First-principles data

## Dy2 S3 [R$\bar{3}$c]
r²SCAN results
volume: 25.2 Å³/atom
expt.: Dy2 S3 (Pnma): volume = 21.38 Å³/atom (diffraction)

## S1 Sb2 Sc3(10$\bar{1}$3) surface [P$\bar{3}$m1]
r²SCAN+rVV10 results
surface energy: 0.85 J/m2

## La2Gd2Cu2TiO10 [P21/c]
a learned potential, harmonic, on a structure that the potential relaxed and DFT didn't results
lowest optical phonon at Γ (negative if imaginary) by a learned potential: -72 cm⁻¹
highest phonon at Γ without the LO shift by a learned potential: 783 cm⁻¹
lowest phonon among the waves that double the cell (negative if imaginary) by a learned potential: -71 cm⁻¹
most imaginary phonon (negative, or 0 if there is none) by a learned potential: -72 cm⁻¹
top of the phonon spectrum by a learned potential: 785 cm⁻¹

## NiAs-type NiTe [P63/mmc]
r²SCAN+rVV10 results
bulk modulus: 112 GPa
expt.: bulk modulus = 103 GPa

## CuSi2BP4 [I-42m]
HSE06+D3 results
remark: without LO-TO splitting
highest zone-center phonon frequency: 743 cm-1

## Be6 Cu7 [R$\bar{3}$m]
r²SCAN results
computed band gap: 0.00 eV

## Cs3 O4 Ta1 [P$\bar{4}$3m]
PBE0 results
computed band gap: 4.36 eV

## C3 Cr2 Nb2 [C2/m]
r²SCAN results
computed band gap: 0.00 eV

## Ca1 Sn1 Te2 [Pm]
r²SCAN+rVV10 results
static dielectric constant: 230.7

## Cd1 In2 P4 Si1(1 0 2) surface [I$\bar{4}$2m]
r²SCAN results
ionization energy: 5.56 eV

## Cl8 K6 Mg1 [I4/mmm]
r²SCAN results
volume: 30.3 Å³/atom

## As1 P2 Ru3 Ti3 [P$\bar{6}$2c]
r²SCAN+rVV10 results
formation energy: -1.01 eV/atom

## O6 Ta1 Ti1 V1 [I4$_{1}$md]
r²SCAN+U results
formation energy: -3.07 eV/atom

## Bi2 S2 Te1 [Pnma]
r²SCAN with the gap of HSE06, with independent particles results
film's extinction coefficient k at 365 nm: 3.05
film's refractive index n at 365 nm: 3.86

## Bi2 Ca4 O1 [I4/mmm]
r²SCAN results
net magnetic moment: 0.00 μB/atom

## Co2 Fe1 Ni1 [P4/mmm]
r²SCAN results
net magnetic moment: 1.77 μB/atom

## Nb3 W1(1 2 1) surface [Immm]
r²SCAN results
work function: 3.85 eV

## corundum-type Mg4Ta2O9 [P-3c1]
r²SCAN results
electronic permittivity by r2SCAN: 3.59

## B2 Co1 Fe1 [Pmc2$_{1}$]
r²SCAN results
shear modulus: 155 GPa
Young's modulus: 392 GPa

## Cu2 O4 W1 [I4$_{1}$/amd]
r²SCAN+U with the gap of HSE06, with independent particles results
film's extinction coefficient k at 193 nm: 0.80
film's refractive index n at 193 nm: 2.02

## C5 Sc4 Ti2 [C2/m]
r²SCAN results
shear modulus: 104 GPa
Young's modulus: 253 GPa

## As2 Ge4 Ni1 [Pnma]
r²SCAN results
volume: 19.6 Å³/atom

## TlBi3 [Im-3m]
r²SCAN+rVV10 results
volume: 32.8 Å³/atom

## zinc blende AgI
r²SCAN results
bulk modulus: 29 GPa
expt.: bulk modulus = 24.3 GPa (cubic ZnS type, mean cation polyhedral modulus, equals crystal's by symmetry)

## NaBiS2 [C2/c], (110) surface
r²SCAN results
surface energy: 0.29 J/m2

## As1 Cd1 P1 Zn1(0 0 1) surface [P2$_{1}$2$_{1}$2$_{1}$]
r²SCAN results
surface energy: 0.58 J/m2

## Ga3 Ge4 Ir3(1 1 0) surface [Im$\bar{3}$m]
r²SCAN results
surface energy: 1.35 J/m2

## B6 Na2 Zn1 [P4/mmm]
r²SCAN results
bulk modulus: 85 GPa

## Ba7Zn6Hf4O21 [F-43m]
r²SCAN results
formation energy: -2.82 eV/atom

## La6 S8 Y1 [Fm$\bar{3}$m]
linear response in r²SCAN results
electron-phonon coupling λ in r2SCAN: 0.27

## Na2PdSn [F-43m]
r²SCAN+rVV10 results
redness a* less yellowness b*: -17

## rock salt ZrC [Fm$\bar{3}$m]
r²SCAN, from the Fermi surface results
mean plasma frequency: 3.30 eV